DFT results

monoclinic sodium antimony disulfide, based on the r2SCAN crystal structure
functional: B3LYP
computed minimum vertical gap between the valence and conduction bands: 2.07 eV
observed: NaSbS2 (alloy, Fm-3m): smallest direct gap 2.0 eV (film, optical absorption)

orthorhombic Se5Th2 (Pbcn), based on the r2SCAN crystal structure
functional: B3LYP
computed minimum vertical gap between the valence and conduction bands: 1.77 eV

Sr2SnS3F2 (Pnma), on the r2SCAN structure
functional: HISS
computed minimum vertical gap between the valence and conduction bands: 3.72 eV

rhombohedral gadolinium iron borate (GdFe3(BO3)4) (R32)
functional: B3LYP
computed minimum vertical gap between the valence and conduction bands: 3.65 eV